First-principles data

Task: estimate the GLLB-SC result for a two-dimensional structure of Al₂SeS.
Answer: calculated minimum vertical band gap 4.205 eV

Q: What does r2SCAN give for trigonal In₄Al₂P₅As [P3m1, No. 156]?
A: The calculated minimum vertical band gap is 1.237 eV.

Q: What does DD-RSH-CAM give for orthorhombic Bi₃NbO₇ [C222₁, No. 20] (+0.8% biaxial strain in the (010) plane)?
A: The calculated minimum vertical band gap is 3.569 eV.

Task: estimate the PBEsol result for Gd2S3-type Y₂O₃ (at 2.5 GPa).
Answer: calculated minimum vertical band gap 2.640 eV
Experimentally, Y2O3 (Ia-3) at ambient pressure has a band gap of 5.7 eV.

Task: estimate the HSE06 result for BePbHgSe3 [Cm].
Answer: calculated minimum vertical band gap 2.181 eV

Task: estimate the HSE06 result for rhombohedral CdZnAsH [R3̄m, No. 166].
Answer: calculated minimum vertical band gap 1.784 eV

Task: estimate the evGW0@PBEsol result for tetragonal HgF [I4/mmm, No. 139] (at 1.5 GPa).
Answer: calculated minimum vertical band gap 4.062 eV

Q: What does r2SCAN give for monoclinic TiSeS₄ [P2/m, No. 10] (-3.6% biaxial strain in the (100) plane, other dimensions held)?
A: The calculated minimum vertical band gap is 0.727 eV.

Q: What does r²SCAN+D4 give for monoclinic C₃H₅N₅ [P2₁/c, No. 14] (at 1 GPa)?
A: The calculated minimum vertical band gap is 3.742 eV.

Q: What does PBEsol give for hexagonal Na₂SeS [P6₃mc, No. 186] (-1.6% biaxial strain in the (10-10) plane)?
A: The calculated minimum vertical band gap is 0.707 eV.

Q: What does HSE06 give for tetragonal Cs₂HAuBr₆ [I4/mmm, No. 139] (on the lattice of Cs2HAuI6)?
A: The calculated minimum vertical band gap is 2.264 eV.

Q: What does r2SCAN give for Y2Si2O7 [P21/m]?
A: The calculated minimum vertical band gap is 6.082 eV.

Q: What does r²SCANh give for pyrite-type GeN₂ (-2% uniaxial strain along [111])?
A: The calculated minimum vertical band gap is 4.525 eV and the optical transition energy (median) is 10.05 eV.

Q: What does GW (G₀W₀@r²SCAN) give for monoclinic BaCaGeS₄ [P2₁/m, No. 11]?
A: The calculated minimum vertical band gap is 4.393 eV.

Q: What does HSE06 give for trigonal AgNa₂Cl₃ [P3̄m1, No. 164] (on the lattice of KNa2Cl3)?
A: The calculated minimum vertical band gap is 4.177 eV.

Q: What does HSE06 give for monoclinic Ba₂LaTaO₆ [P2₁/c, No. 14] (-1.2% biaxial strain in the (010) plane)?
A: The calculated minimum vertical band gap is 5.207 eV, the energy relative to the unstrained structure is 3.547 meV/atom and the mean in-plane stress σ∥ (positive = tensile) is -2.814 GPa.

Q: What does HSEsol give for tetragonal K₂CuCl₃ [I4/mmm, No. 139]?
A: The calculated minimum vertical band gap is 3.779 eV.

Task: estimate the HSE06 result for orthorhombic ZnHg₄S₂Se₃ [Imm2, No. 44].
Answer: calculated minimum vertical band gap 0.373 eV

Task: estimate the vdW-DF-C09 result for monoclinic Bi₃SbV₄O₁₆ [P2, No. 3].
Answer: calculated minimum vertical band gap 2.006 eV

Q: What does mBEEF give for orthorhombic Cs₂TlBr₃ [Immm, No. 71]?
A: The calculated minimum vertical band gap is 4.374 eV.

Q: What does HSE06 give for trigonal In₃Al₂BP₆ [P3m1, No. 156] (at 1.5 GPa) (remark: doubtful: the run may have ended in a false, metastable or unconverged electronic or spin state)?
A: The calculated minimum vertical band gap is 0.560 eV.

Task: estimate the LDA result for fcc Rn.
Answer: calculated minimum vertical band gap 4.678 eV

Q: What does HSE06+D3(BJ) give for monoclinic Bi₆S₂Te₇ [C2/m, No. 12]?
A: The calculated minimum vertical band gap is 0.791 eV.

Q: What does GW (G₀W₀@r²SCAN) give for tetragonal YNbSe₄ [I4₁/a, No. 88]?
A: The calculated minimum vertical band gap is 1.291 eV.

Task: estimate the PBEsol result for hexagonal LiO [P63/mmc] (-4.5% biaxial strain in the (10-10) plane).
Answer: calculated minimum vertical band gap 2.306 eV
As measured, unstrained LiO (P63/mmc) has an optical gap of 3.0 eV (powder, 295 K, UV/Vis diffuse reflectance).

Q: What does PBEsol give for monoclinic MgHfSi₂O₇ [C2, No. 5]?
A: The calculated minimum vertical band gap is 4.877 eV.

Task: estimate the N12-SX result for tetragonal Cs₃Ag₂I [P4/mmm, No. 123] (+3% uniaxial strain along [100]).
Answer: calculated minimum vertical band gap 1.333 eV

Task: estimate the r2SCAN result for monoclinic W₃CrO₁₂ [Cm, No. 8] (+3% biaxial strain in the (001) plane).
Answer: calculated minimum vertical band gap 1.590 eV

Q: What does LDA give for orthorhombic In₂GaAlN₄ [Imm2, No. 44] (+2% biaxial strain in the (001) plane)?
A: The calculated minimum vertical band gap is 0.666 eV.

Task: estimate the r2SCAN result for InAlAs2 [P3m1].
Answer: calculated minimum vertical band gap 0.864 eV

Q: What does HSE06+D3(BJ) give for monoclinic Hf₃Se₄Te₂ [C2/m, No. 12]?
A: The calculated minimum vertical band gap is 0.798 eV.

Task: estimate the r²SCAN0 result for orthorhombic Sc₂Se₂Te [Immm, No. 71].
Answer: calculated minimum vertical band gap 3.029 eV